Crystal, Symmetry, System, Theory, Remark, Result, experiment
Ru5Co3PtNi, P4mm, -, DFT (r2SCAN), -, total magnetic moment per atom 0.5 μ_B/atom, -
Ga2SSeTe, Pm, -, MVS, -, electron band mass 0.36 m0, -
C14H4Cl6N4, "P-1, no. 2", -, rVV10, -, GH 7.88 GPa; polycrystalline Young's modulus (Hill) 20.46 GPa; Poisson's ratio νH in the Hill approximation 0.298, -
L10 TiRh, -, +3% uniaxial deformation along [001], PET-MAD-S 1.6 (machine-learned potential), -, volume per atom 15 Å^3/atom, unstrained TiRh (P4/mmm): volume 14.95 Å³/atom (diffraction)
Ba2Zn2PSbO, Cm, on the lattice of Ba2Zn2PAsO, hybrid DFT (HSE06), -, theoretical bandgap energy 1.0 eV, -
YbBi2O4I, P4/mmm, -, DFT (r2SCAN), -, volume per atom 18 Å^3/atom, volume 17.92 Å³/atom (diffraction)
spinel ZnTi2O4, -, -, DFT-PBEsol, -, formation enthalpy -2.5 eV/atom, -
Bi2O2ClBr, -, "2D sheet, under an in-plane biaxial strain of -2%", hybrid DFT (HSE06), -, "theoretical direct gap Eg,dir 4.322 eV", -
Mg3Y2Co2, Cmmm, +3.6% shear strain between [100] and [010], r2SCAN+rVV10, -, DOS within ~0.2 eV of EF 0.663 states/eV per atom, -
SrRu2Ga5, "Immm, no. 71", -, HISS, -, theoretical bandgap energy 0.0 eV, -
eriochalcite (H4CuO2Cl2), -, under 2.5 GPa, r2SCAN+D3(BJ), -, a-axis lattice constant 7.805 angstrom; unit-cell parameter b 3.570 angstrom; c 7.010 angstrom; density ρ 2.898 g/cm^3; average nearest-neighbor distance 1.324 angstrom; d_min(Cl–first shell) 2.061 angstrom, "H4CuO2Cl2 (eriochalcite, Pmna) at ambient pressure: density 2.47 g/cm³ (artificial crystals); H4CuO2Cl2 (Pmna): a = 8.04, b = 3.724, c = 7.359 Å (100 K, diffraction, on the paper's own axes)"
Zr3Pt, "Cmcm, no. 63", -, hybrid DFT (HSE06), without LO-TO splitting, ω_max(Γ) 214 cm⁻¹, -
SmTlTe2, "R-3m, no. 166", -, rMS-RPBEl, -, DOS within ~0.2 eV of EF 1.312 states/eV per atom; average electron speed at the Fermi level 1.412 10⁵ m/s; spin polarisation near the Fermi level 84.96 %; maximum atom-resolved spin moment 5.289 μB, -
MnCo2Pb, "Fm-3m, no. 225", +1.5% uniaxial deformation along [001], DFT-PBEsol, doubtful, spin polarisation near the Fermi level 46.16 %, -
SnSeO, "P3_1, no. 144", (0001) in-plane biaxial strain of -0.5%, DFT-PBEsol, -, volume per atom 24 Å^3/atom, -
NiTi2Ge2, "C2/m, no. 12", -, DFT (r2SCAN), -, a-axis lattice constant 9.425 angstrom; unit-cell parameter b 3.834 angstrom; c 9.164 angstrom; density ρ 6.739 g/cm^3; average nearest-neighbor distance 2.416 angstrom; conventional unit-cell parameter β 116.9 °, -
TiSn3SSe7, "P3m1, no. 156", -, AM05, doubtful: it includes the strain energy of another functional's geometry, formation enthalpy -0.5 eV/atom, -
CuZnInSe3, "Cm, no. 8", -, DFT-PBEsol, -, GH 24.31 GPa; polycrystalline Young's modulus (Hill) 64.64 GPa; Poisson's ratio νH in the Hill approximation 0.329; polycrystalline longitudinal sound velocity 4.114 km/s; transverse sound velocity vt of the polycrystalline aggregate 2.075 km/s; ΘD (elastic) 241.6 K, "CuZnInSe3 (alloy, F-43m): Debye temperature 223 K (calorimetric, fit of Cp/T against T² below 6 K)"
wurtzite CdTe, P63mc, -, DFT (LDA), -, lowest zone-center optical phonon frequency (negative if imaginary) 25.53 cm⁻¹, -
In3Al3P4As2, "P3m1, no. 156", -, DFT (r2SCAN), -, volume per atom 24 Å^3/atom, -
Sc3VCo4, P4/mmm, -, SevenNet-0 (machine-learned potential), without LO-TO splitting, ω_max(Γ) 264 cm⁻¹, -
CdCuO2, I-42d, -, DFT-PBEsol, -, formation enthalpy -0.7 eV/atom, -
Mg6Ir4ZnCdSi4, "Cm, no. 8", -, DFT (r2SCAN), -, formation enthalpy -0.6 eV/atom, -
Ru2NiAl2, "I4mm, no. 107", -, DFT-PBEsol, -, DOS within ~0.2 eV of EF 1.093 states/eV per atom, -